We ran LDA on Ag2CdVTe4 in I-42m (-1% uniaxial strain along [001]) and found that its net spin moment is 0.13 μ_B/atom.

When monoclinic Nb<sub>3</sub>TaCN in No. 8 is calculated with optB88-vdW, the density of states within about 0.2 eV of the Fermi energy is 0.639 states/eV per atom.

We ran r²SCAN on monoclinic Pt<sub>2</sub>Ni<sub>2</sub>Ti in No. 12 and found that its average volume per atom is 13.4 Å³/atom.

We ran HSE06 on cubic CuMgP in No. 216 and found that its a is 5.832 Å, its density is 3.980 g/cc and its mean nearest-neighbor separation is 2.525 Å.

We ran HSE12s on trigonal MoNbGe<sub>2</sub> in No. 156 and found that its average volume per atom is 16.2 Å³/atom.

When monoclinic Ag<sub>2</sub>Y<sub>2</sub>Se<sub>3</sub>S in No. 8 is calculated with GGA-PBEsol, the average electronic part of the relative permittivity is 8.387 and the n<sub>avg</sub> (long-wavelength limit, mean over directions) is 2.896.

When hexagonal Cd<sub>3</sub>AgLa<sub>2</sub> in No. 187 (at p = 1.5 GPa) is calculated with HSE06, the calculated E<sub>g</sub> is 0.00 eV.

When Ru2CoPtNi2Al6 in I4mm is calculated with SCAN, the net spin moment is 0.06 μ_B/atom.

We ran PBEsol+SOC on orthorhombic copper carbodiimide in No. 63 and found that its calculated E<sub>g</sub> is 0.00 eV.

We ran HSE06+D3(BJ) on Nb2O2IBr3 in P1 (+3% uniaxial strain along [010], other dimensions held) and found that its calculated lowest direct band-gap energy E<sub>dir</sub> is 1.898 eV, its strain energy is 7.174 meV per atom and its stress along the uniaxial loading direction (positive for tension) is 3.260 GPa.

When tetragonal Ti<sub>2</sub>W<sub>2</sub>Ta in No. 139 (cell parameters taken from TaW<sub>2</sub>Mo<sub>2</sub>) is calculated with GGA-PBEsol, the ρ<sub>0λ</sub> along c is 11.10 10⁻¹⁶ Ω m².

When orthorhombic Cu<sub>2</sub>NiNb in No. 59 is calculated with SevenNet-0 (machine-learned potential) (remark: doubtful: it relaxed to a cell whose proportions differ from the given one's by over 8%; without LO-TO splitting), the ω<sub>max</sub>(Γ) is 237 1/cm.

We ran optB88-vdW on In4GaAlN6 in P3m1 and found that its average volume per atom is 14.7 Å³/atom.

We ran PBEsol+DMFT on L12 trititanium aluminide and found that its calculated E<sub>g</sub> is 0.00 eV. In experiments on Ti3Al (P63/mmc), the band gap is 0 eV (metallic, no gap).

When cubic SnSr<sub>2</sub> in No. 225 is calculated with PET-OMat-S (machine-learned potential) (remark: without LO-TO splitting), the ω<sub>max</sub>(Γ) is 109 1/cm.

When tetragonal AgTi<sub>2</sub> in No. 139 (uniaxial [100] strain of -1%) is calculated with r²SCAN, the density of states within about 0.2 eV of the Fermi energy is 0.642 states/eV per atom, the avg. Fermi velocity v<sub>F</sub> is 3.506 10⁵ m/s, the strain energy is 0.854 meV per atom and the stress along the uniaxial loading direction (positive for tension) is -1.085 GPa.

We ran GGA-PBEsol on ScBrI2 in P21/m and found that its calculated lowest direct band-gap energy E<sub>dir</sub> is 1.530 eV.

We ran rigid-ion Morse (force field) on Mg2SiO4 in Cmc21 (+2.4% biaxial strain in the (001) plane) and found that its strain energy is 9.746 meV per atom and its average in-plane stress (σ<sub>xx</sub> + σ<sub>yy</sub>)/2 (tensile > 0) is 6.634 GPa.

We ran LDA on trigonal WNbS<sub>3</sub>Se in No. 156 and found that its calculated E<sub>g</sub> is 0.00 eV.

When hexagonal lithium chloride in No. 194 is calculated with r²SCAN, the average volume per atom is 19.6 Å³/atom. As measured, LiCl (Fm-3m) has a volume of 17.00 Å³/atom (diffraction).

When cubic beryllium oxide in No. 216 (+2% biaxial strain parallel to (110), zero out-of-plane strain) is calculated with DD-RSH-CAM, the calculated E<sub>g</sub> is 10.71 eV. In the lab, unstrained BeO (wurtzite, P63mc) shows a band gap of 10.5 eV (approximate value).

When tetragonal AlCu<sub>2</sub>Ni in No. 139 is calculated with r²SCAN, the a is 3.519 Å, the c-axis lattice parameter is 7.526 Å, the density is 7.583 g/cc and the mean nearest-neighbor separation is 2.488 Å.

When monoclinic In<sub>3</sub>P<sub>2</sub>As in No. 8 is calculated with Hartree-Fock, the average volume per atom is 27.6 Å³/atom.

We ran r²SCAN+D3(BJ) on NaSbS3 in Cmc21 (remark: doubtful: it relaxed to a cell whose proportions differ from the given one's by over 8%) and found that its wavenumber of the lowest-lying optical phonon at the Brillouin zone centre (negative if imaginary) is 23.24 1/cm.

We ran LDA (VWN) on Ta2NbAsSb2 in Amm2 and found that its density of states within about 0.2 eV of the Fermi energy is 0.207 states/eV per atom.

When beta-TaNO in No. 14 is calculated with r²SCAN, the wavenumber of the lowest-lying optical phonon at the Brillouin zone centre (negative if imaginary) is 129.7 1/cm, the Tr(κ<sub>L</sub>)/3 at 300 K is 24.80 W/(m K) and the average lattice thermal conductivity of the isotopically pure crystal at 300 K is 24.82 W/(m K).

When Ba2IrNiO6 in Fm-3m is calculated with r²SCAN, the wavenumber of the lowest-lying optical phonon at the Brillouin zone centre (negative if imaginary) is 125.2 1/cm.

We ran r²SCAN+rVV10 on rhombohedral NbSc<sub>2</sub>LiO<sub>6</sub> in No. 146 (remark: doubtful) and found that its hole effective mass (harmonic mean over directions) is 5.115 m_e.

When WSnO4 in Pnna (+1.5% biaxial strain in the (100) plane) is calculated with r²SCAN, the wavenumber of the lowest-lying optical phonon at the Brillouin zone centre (negative if imaginary) is -37.33 1/cm.

When tetragonal ZnMg<sub>2</sub>O<sub>3</sub> in No. 129 (+3% [100] uniaxial strain, lateral dimensions fixed) is calculated with GGA-PBEsol, the calculated E<sub>g</sub> is 2.13 eV.

When tetragonal ZnHf<sub>2</sub>Mg in No. 99 is calculated with r²SCAN, the in-plane ρλ product is 14.23 10⁻¹⁶ Ω m².

When orthorhombic Ga<sub>4</sub>InSb<sub>5</sub> in No. 44 is calculated with PET-OMat-S (machine-learned potential), the Θ<sub>D</sub> (elastic) is 226.2 K.